Computed values

SrCdAsI (space group R$\bar{3}$m, No. 166), +1% biaxial strain in the (0001) plane / rVV10 / calculated band gap: 0.4 eV
ordered In$_{0.75}$Ga$_{0.25}$S (space group Cmcm, No. 63) / HISS / calculated band gap: 1.5 eV
AlBiO$_{3}$ (space group C2/m, No. 12), +2% biaxial strain in the (001) plane / LDA (VWN) / calculated band gap: 2.7 eV
Ta$_{4}$CN (space group P$\bar{3}$m1, No. 164) / vdW-DF-C09 / calculated band gap: 0.0 eV
TiRhAu (space group C2/c, No. 15) / HSE / calculated band gap: 0.0 eV
ordered Si$_{0.25}$Ge$_{0.75}$C (space group P$\bar{4}$3m, No. 215) / B3LYP / calculated band gap: 3.2 eV
Hf$_{2}$ZrTaN$_{4}$ (space group P3m1, No. 156) / HSE / calculated band gap: 0.0 eV
LiThNSe (space group R$\bar{3}$m, No. 166), +6.75% shear strain between [11-20] and [1-100] / r2SCAN+SOC / calculated band gap: 2.0 eV
HfMoTi$_{2}$Si$_{4}$ (space group Pm, No. 6) / GGA-PBEsol / calculated band gap: 0.0 eV
TaTi$_{3}$Mo$_{4}$ (space group Pmm2, No. 25) / GGA-PBEsol / calculated band gap: 0.0 eV
Ga$_{5}$AlP$_{3}$Sb$_{3}$ (space group P3m1, No. 156), on the lattice of Ga5AlP3As3 / DFT-LDA / calculated band gap: 0.0 eV
α-nitrogen (N) / DD-r2SCANH / calculated band gap: 14.8 eV; vs measured: N2 (Pa-3): optical gap 8.5 eV (film, 6 K, VUV absorption)
SrScAg$_{5}$ (space group I$\bar{4}$m2, No. 119) / DFT-LDA / calculated band gap: 0.0 eV
Ir4Co (space group I4/m) / HSE / calculated band gap: 0.0 eV
fergusonite lanthanum orthoniobate (space group C2/c, No. 15) / rSCAN / calculated band gap: 4.3 eV; vs measured: band gap 4.35 eV (monoclinic fergusonite, powder, UV-vis diffuse reflectance)
LaZnSbN (space group R3m, No. 160) / HSE / calculated band gap: 0.0 eV
RbScTe2 (space group R-3m) / GGA-PBEsol / calculated band gap: 0.7 eV
TaVGe (space group P4/nmm, No. 129) / BEEF-vdW / calculated band gap: 0.0 eV
TlTaF6 (space group Fm-3m) / LDA (VWN) / calculated band gap: 5.2 eV
ordered Zn$_{0.5}$Cd$_{0.5}$At$_{2}$ (space group P222$_{1}$, No. 17) / HSE / calculated band gap: 2.7 eV
W$_{2}$Sn$_{2}$SSe$_{7}$ (space group P3m1, No. 156) / HISS / calculated band gap: 0.0 eV
Mo3GeSi2 (space group P4/mmm) / HSE / calculated band gap: 0.0 eV
ordered PbGe$_{0.25}$Sn$_{0.75}$ (space group Amm2, No. 38), -1.6% biaxial strain in the (010) plane / HSE / calculated band gap: 0.0 eV
gamma-indium(II) selenide (space group R3m, No. 160), +3% uniaxial strain along [1-100], other dimensions held / B3LYP / calculated band gap: 1.1 eV; vs measured: unstrained InSe (γ, R3m): band gap 1.29 eV